crystal  symmetry  case  functional  remark  result  measured
ordered Sn0.5Si0.5O2  Cmmm  -  rigid-ion Morse (force field)  -  lowest optical phonon frequency at Γ (imaginary shown as negative) -217.1 cm-1  -
Cu  -  -  PBE  -  density of electronic states g(E) within roughly 0.2 eV on either side of the Fermi level 0.294 states/eV per atom; mean Fermi speed 11.05 10⁵ m/s  -
Ge2As2O5  P-3m1  -  LDA (VWN)  -  density of electronic states g(E) within roughly 0.2 eV on either side of the Fermi level 0.059 states/eV per atom  -
titanium oxide (TiO2)  P3221  -  r²SCAN  -  volume per atom 19.7 A^3/atom  TiO2 (P42/mnm): volume = 10.38 Å³/atom (diffraction)
ordered Ge0.25Si0.75O2  C2  -  r²SCAN  -  electron effective mass 0.57 m_0  -
iron silicide (FeSi)  P63/mmc  -  LAK  doubtful: it includes the strain energy of another functional's geometry  relative total energy (P213 phase taken as zero) 555.8 meV per atom  -
ordered Hf0.25Ti0.75O2  Immm  -  HSE06  -  calculated minimum direct energy gap 3.669 eV  -
tin zirconium titanium oxide (Sn2ZrTiO6)  Amm2  +1.5% biaxial strain in the (001) plane  r²SCAN  -  E_strain 4.831 meV per atom; mean in-plane normal stress in the tension-positive convention 3.936 GPa  -
Ni2PtPd  C2/m  -3% biaxial strain in the (001) plane, other dimensions held  PBEsol  -  average nearest-neighbor distance 2.524 Å; shortest center-to-vertex distance in the Pt coordination polyhedron 2.523 Å; distance from Pt to its farthest first-shell neighbor 2.644 Å  -
intermetallic PdCuNiSn  Pmm2  -  PET-OMat-S (machine-learned potential)  without LO-TO splitting  highest phonon wavenumber at q = 0 (without LO–TO splitting) 217 cm-1  -
intermetallic MnFePdNi5  P4/mmm  -  PET-OMat-S (machine-learned potential)  -  elastic stiffness coefficient c44 122.8 GPa; ν_VRH 0.240; longitudinal acoustic velocity (polycrystalline average) 5.238 km/s; v_t (polycrystal) 3.065 km/s; θ_D from the mean sound velocity 445.0 K  -
Al6PAs5  P3m1  -  GFN1-xTB (tight binding)  -  lowest optical phonon frequency at Γ (imaginary shown as negative) 36.62 cm-1  -